- tetragonal CaO$_6$SrZr$_2$ (P4/mmm): optB88-vdW (remark: doubtful) harmonic average of the effective mass of holes over crystal directions 1.297 m_e
- tetragonal F$_2$HfN$_2$Zr (P$\bar{4}$m2), uniaxially strained by +1% along [110]: HSE06@PBE calculated smallest direct gap 5.274 eV
- trigonal MgO$_3$Sn$_2$ (P3m1): LDA+U (remark: doubtful: the gap is so narrow that the bands may be inverted) effective mass of electrons 0.43 m_e
- monoclinic GeHfO$_7$Y$_2$ (Cm): DFT-PBE effective mass of electrons 0.49 m_e
- GaInTe$_2$, freestanding sheet: DFT-PBE calculated smallest direct gap 1.382 eV
- cubic manganese mononitride (Fm$\bar{3}$m): DFT-r2SCAN density of states N(E) averaged over approximately E$_F$ ± 0.2 eV 0.355 states/eV per atom, average electron speed at the Fermi level 7.444 10⁵ m/s, spin polarisation of the electronic states near the Fermi level 41.54 %, maximum spin magnetic moment on a single atom 3.247 Bohr magnetons [experimental value: MnN (θ, tetragonally distorted rocksalt, I4/mmm): ordered moment = 3.3 μB (for Mn, 298 K, neutron powder diffraction)]
- pyrochlore lanthanum dititanate (Fd$\bar{3}$m): DFT-PBEsol effective mass of electrons 0.89 m_e
- orthorhombic anhydrous lithium hydroxide (Cmcm): PBE0 calculated E$_{gap}$ 6.3 eV
- orthorhombic S$_3$TeW$_2$ (Imm2), uniaxially strained by -0.5% along [100]: PBE+D3(BJ) unit-cell edge length a 3.218 Å, unit cell dimension b 25.84 Å, lattice parameter c 5.565 Å, volumetric mass density 8.489 g/cm³, nearest-neighbor distance averaged over all atoms 2.458 Å, shortest center-to-vertex distance in the Te coordination polyhedron 2.706 Å
- B19 TiAu (Pmma): DFT-PBEsol density of states N(E) averaged over approximately E$_F$ ± 0.2 eV 0.961 states/eV per atom, average electron speed at the Fermi level 2.847 10⁵ m/s, spin polarisation of the electronic states near the Fermi level 19.90 %, maximum spin magnetic moment on a single atom 0.520 Bohr magnetons [experimental value: ordered moment = 0.15 μB (orthorhombic Pmma, for Ti, neutron diffraction)]
- beta-titanium: DFT (LDA) density of states N(E) averaged over approximately E$_F$ ± 0.2 eV 2.283 states/eV per atom, average electron speed at the Fermi level 2.997 10⁵ m/s
- hexagonal AgAu$_2$Sn (P$\bar{6}$m2): SevenNet-l3i5 (machine-learned potential) B$_0$ 86 GPa